Simulation summary

Compound & Space group & Case & Functional & Result & experiment \\
\hline
GeSi$_5$N$_8$ & R$\bar{3}$m & - & HSE06@PBE & calculated smallest direct gap 3.631 eV & - \\
MnRuO$_3$ & R3c & ε$_{biax}$ = +1% in the (0001) plane & PBE & lattice constant a 5.057 Å; lattice constant c 14.10 Å; density 6.506 g/cm³; mean distance to the nearest neighbour 1.970 Å; shortest distance from O to its first shell of neighbours 1.951 Å; longest distance from O to its first shell of neighbours 2.115 Å & - \\
Cs$_2$TeCl$_6$ & Fm$\bar{3}$m & at p = 1 GPa & HSEsol & calculated smallest direct gap 3.444 eV & - \\
Sr2ZrPbO6 & Fm-3m & on the lattice of Ba2ZrPbO6 & optB88-vdW & calculated smallest direct gap 2.289 eV & - \\
SiGe & P3m1 & ε$_{biax}$ = +0.8% in the (0001) plane & PBE & energy relative to the unstrained cell 1.599 meV/atom; mean in-plane stress, positive in tension 1.453 GPa & - \\
rutile GeO$_2$ & - & - & PBE+D3(BJ) & volume 10 Å³ per atom & volume 9.22 Å³/atom (diffraction) \\
hexagonal WN & P$\bar{6}$m2 & ε$_{biax}$ = +1.2% in the (0001) plane & PBE & volume 11 Å³ per atom & unstrained WN (P-6m2): volume 10.23 Å³/atom (diffraction) \\
Ta$_3$Nb$_4$Ru$_7$ & P4mm & - & PBE & calculated band gap 0.0 eV & - \\
LaInTe3 & P3m1 & - & PBE+D3(BJ) & energy of formation -0.8 eV per atom & - \\
Pb$_2$HgSe$_3$ & P$\bar{3}$m1 & at p = 1.5 GPa & MACE-MPA-0 (machine-learned potential) & volume 27 Å³ per atom & - \\
MgSiO3 & Cm & +0.75% biaxial strain in the (100) plane & PBEsol & energy relative to the unstrained cell 0.599 meV/atom; mean in-plane stress, positive in tension 1.292 GPa & - \\
B20 CoSi & P2$_1$3 & - & PBE & volume 11 Å³ per atom & - \\